Calculated properties

* Cu2AuAl [P4/mmm]: SOGGA density of states N(E) averaged over approximately E<sub>F</sub> ± 0.2 eV 0.317 states/eV per atom, average band velocity magnitude at E<sub>F</sub> 9.290 10⁵ m/s, elastic stiffness c11 150.3 GPa, elastic stiffness c12 158.1 GPa, elastic stiffness c13 152.8 GPa, elastic stiffness c33 207.1 GPa
* HfSnTeS<sub>3</sub>, sheet: HSE06 density of states N(E) averaged over approximately E<sub>F</sub> ± 0.2 eV 0.138 states/eV per atom
* TiSe [Pnma], -2.4% biaxial strain in the (001) plane: PBEsol density of states N(E) averaged over approximately E<sub>F</sub> ± 0.2 eV 0.525 states/eV per atom, E(ε) − E(0) 11.55 meV/atom, average of the two in-plane principal stresses (tension taken as positive) -4.502 GPa
* W [Pm-3n]: HSE06 density of states N(E) averaged over approximately E<sub>F</sub> ± 0.2 eV 0.216 states/eV per atom
* CeSi<sub>2</sub> [I4<sub>1</sub>/amd]: optB88-vdW+SOC density of states N(E) averaged over approximately E<sub>F</sub> ± 0.2 eV 1.857 states/eV per atom
* Ag5Li3 [P4/mmm]: LAK density of states N(E) averaged over approximately E<sub>F</sub> ± 0.2 eV 0.321 states/eV per atom
* MoCr<sub>5</sub>AlGa [Pmm2], +1.2% biaxial strain in the (001) plane: GAM density of states N(E) averaged over approximately E<sub>F</sub> ± 0.2 eV 0.687 states/eV per atom
* AgAu [Pmma]: r2SCAN density of states N(E) averaged over approximately E<sub>F</sub> ± 0.2 eV 0.271 states/eV per atom, average band velocity magnitude at E<sub>F</sub> 11.77 10⁵ m/s
* Al [Pa-3]: HSE12s (remark: doubtful) density of states N(E) averaged over approximately E<sub>F</sub> ± 0.2 eV 0.357 states/eV per atom
* ScHf<sub>2</sub>As [Cmcm]: OFR2 density of states N(E) averaged over approximately E<sub>F</sub> ± 0.2 eV 0.879 states/eV per atom
* Cr<sub>3</sub>Au<sub>5</sub> [Cmmm], +3% biaxial strain in the (001) plane, other dimensions held: r2SCAN (remark: not the ground state) density of states N(E) averaged over approximately E<sub>F</sub> ± 0.2 eV 0.442 states/eV per atom, spin polarization near the Fermi level 28.26 %, maximum site-projected spin moment 3.983 μB
* RbCsO<sub>6</sub> [Cmmm]: rMS-RPBEl density of states N(E) averaged over approximately E<sub>F</sub> ± 0.2 eV 1.595 states/eV per atom
* ZrScFe<sub>7</sub> [Cm]: WC density of states N(E) averaged over approximately E<sub>F</sub> ± 0.2 eV 0.716 states/eV per atom, spin polarization near the Fermi level -18.89 %, maximum site-projected spin moment 2.365 μB
* MnCo<sub>2</sub>Pb [Fm-3m], -0.75% uniaxial strain along [001]: PBEsol density of states N(E) averaged over approximately E<sub>F</sub> ± 0.2 eV 0.400 states/eV per atom, average band velocity magnitude at E<sub>F</sub> 4.968 10⁵ m/s, maximum site-projected spin moment 3.184 μB, E(ε) − E(0) 0.258 meV/atom, uniaxial tensile stress (negative in compression) -0.830 GPa
* NiAl<sub>3</sub> [Pmmm], +1.6% biaxial strain in the (001) plane, other dimensions held: WC density of states N(E) averaged over approximately E<sub>F</sub> ± 0.2 eV 0.415 states/eV per atom, average band velocity magnitude at E<sub>F</sub> 7.481 10⁵ m/s
* Mn<sub>5</sub>Ru [Amm2]: LDA density of states N(E) averaged over approximately E<sub>F</sub> ± 0.2 eV 1.195 states/eV per atom
* Al<sub>2</sub>Nb<sub>2</sub>C<sub>3</sub> [C2/m]: PBEsol density of states N(E) averaged over approximately E<sub>F</sub> ± 0.2 eV 0.345 states/eV per atom
* LaMnGe [P4/nmm]: HSE06 density of states N(E) averaged over approximately E<sub>F</sub> ± 0.2 eV 0.366 states/eV per atom, spin polarization near the Fermi level -50.20 %, maximum site-projected spin moment 3.977 μB [experiment: ordered moment 2.41 μB (for Mn, 280 K, neutron powder diffraction)]
* CoPtNi2Si4 [Pm], +2% uniaxial strain along [100]: PBEsol density of states N(E) averaged over approximately E<sub>F</sub> ± 0.2 eV 0.270 states/eV per atom, uniaxial tensile stress (negative in compression) 2.606 GPa
* TaAg [P4/mmm]: HSE06 density of states N(E) averaged over approximately E<sub>F</sub> ± 0.2 eV 0.571 states/eV per atom, average band velocity magnitude at E<sub>F</sub> 7.596 10⁵ m/s
* Ti<sub>2</sub>Cu<sub>3</sub> [P4/nmm], +1.12% shear strain between [100] and [001]: HSE06 density of states N(E) averaged over approximately E<sub>F</sub> ± 0.2 eV 0.291 states/eV per atom, spin polarization near the Fermi level -1.25 %, maximum site-projected spin moment 0.473 μB, E(ε) − E(0) 0.473 meV/atom, shear component of the stress tensor 0.944 GPa
* Co7Ni [I4/mmm]: r2SCAN density of states N(E) averaged over approximately E<sub>F</sub> ± 0.2 eV 0.893 states/eV per atom, spin polarization near the Fermi level -70.61 %, maximum site-projected spin moment 2.010 μB
* RhPt7 [Fm-3m]: r2SCAN density of states N(E) averaged over approximately E<sub>F</sub> ± 0.2 eV 1.903 states/eV per atom
* Ag4Co [Ibam], +1.5% uniaxial strain along [100], other dimensions held: MS1 density of states N(E) averaged over approximately E<sub>F</sub> ± 0.2 eV 0.365 states/eV per atom, spin polarization near the Fermi level -21.85 %, maximum site-projected spin moment 2.010 μB